Q: What does WC give for TiW2Mn (P4/nmm) (+2.4% biaxial strain in the (001) plane)?
A: The mean atomic volume is 14.8 Å^3/atom.

Q: What does PBEsol give for Ba₃O₅Ti (No. 215)?
A: The mean atomic volume is 19.1 Å^3/atom.

Q: What does HSE06 give for Cs₂F₆NNa (No. 225)?
A: The mean atomic volume is 16.0 Å^3/atom.

Q: What does rVV10 give for C₈H₁₂O₄ (No. 2) (external pressure of 2 GPa)?
A: The mean atomic volume is 7.3 Å^3/atom.
As measured, C8H12O4 (P-1) at ambient pressure has a volume of 8.83 Å³/atom (296 K, diffraction).

Task: estimate the r2SCAN result for PdPt2Sb2 (R-3m) (+2% uniaxial strain along [11-20]).
Answer: mean atomic volume 20.0 Å^3/atom

Task: estimate the r2SCAN+rVV10 result for Sc₂Sn₂Te₅ (No. 164).
Answer: mean atomic volume 31.2 Å^3/atom

Task: estimate the r2SCAN result for VFeCoRh (Pmmm) (remark: doubtful).
Answer: mean atomic volume 12.5 Å^3/atom

Task: estimate the PBEsol result for Ge₆NiY₂ (No. 38).
Answer: mean atomic volume 18.6 Å^3/atom

Task: estimate the PET-OMat-S (machine-learned potential) result for N₆Nb₅Ta (No. 146).
Answer: mean atomic volume 13.4 Å^3/atom

Q: What does rev-vdW-DF2 give for S₂Se₂VZr (No. 164) ((0001) plane strained biaxially by +2%)?
A: The mean atomic volume is 21.8 Å^3/atom.

Task: estimate the PET-OMat-S (machine-learned potential) result for Rh5CuGa4 (P4/mmm).
Answer: mean atomic volume 13.8 Å^3/atom

Q: What does PET-OMat-S (machine-learned potential) give for Ag₂Al₃Cu₃Ni₂ (No. 8) (external pressure of 6 GPa)?
A: The mean atomic volume is 13.5 Å^3/atom.

Q: What does MACE-MPA-0 (machine-learned potential) give for NiV (No. 123) (uniaxial [001] strain of -1%)?
A: The mean atomic volume is 12.0 Å^3/atom.

Task: estimate the r2SCAN result for MgCrIn4Se8 (R3m).
Answer: mean atomic volume 25.7 Å^3/atom

Q: What does PBEsol give for Au₂BaMg₂ (No. 139) (uniaxial [001] strain of +0.75%)?
A: The mean atomic volume is 24.5 Å^3/atom.

Task: estimate the MACE-MPA-0 (machine-learned potential) result for BCTaW₂ (No. 26).
Answer: mean atomic volume 11.6 Å^3/atom